crystal, symmetry, case, theory, remark, result, experiment
Cs2Pb2Cl3Br3, P4mm, -, PBE+SOC, doubtful: it includes the strain energy of another functional's geometry, enthalpy of formation -1.6 eV per atom, -
PtSiTi, No. 62, "+1.6% (001) biaxial strain, out-of-plane dimension fixed", PET-OMAD-S (machine-learned potential), -, lowest optical phonon frequency at Γ (imaginary shown as negative) 72.58 cm⁻¹, -
AsB, No. 194, at 3 GPa, GFN1-xTB (tight binding), -, isotropic shear modulus μ (Hill approximation) 48.79 GPa; E_VRH 125.5 GPa; elastic stiffness coefficient c11 447.4 GPa; elastic stiffness coefficient c12 192.0 GPa; elastic stiffness coefficient c13 5.10 GPa; elastic stiffness coefficient c33 52.04 GPa, "AsB (cubic, F-43m) at ambient pressure: Young's modulus 388 GPa (single crystal); AsB (zinc blende, F-43m) at ambient pressure: shear modulus 128 GPa (single crystal, from measured elastic constants)"
Al₆N₈SnZn, No. 6, uniaxial [010] strain of -4.5%, GGA-PBE, -, V/N 11 A^3/atom, -
MoCoSi, F-43m, -, GGA-PBEsol, -, lattice parameter along the a axis 5.490 Å; D_calc 7.344 g cm⁻³; mean distance to the closest neighbouring atom 2.377 Å; shortest center-to-vertex distance in the Co coordination polyhedron 2.377 Å; longest Co bond length in the first coordination shell 2.377 Å, -
beta-N₄Si₃, -, -, WC, without LO-TO splitting, maximum zone-center phonon frequency (no LO-TO splitting) 1040 cm⁻¹, highest zone-centre phonon 1047 cm⁻¹ (Raman)
2H-GaSb, -, "+1% (0001) biaxial strain, out-of-plane dimension fixed", PET-OMAD-S+D3(BJ) (machine-learned potential), -, lowest optical phonon frequency at Γ (imaginary shown as negative) 37.98 cm⁻¹, -
CdMnS2, P-3m1, -, GGA-PBE, not the ground state; without LO-TO splitting, maximum zone-center phonon frequency (no LO-TO splitting) 258 cm⁻¹, -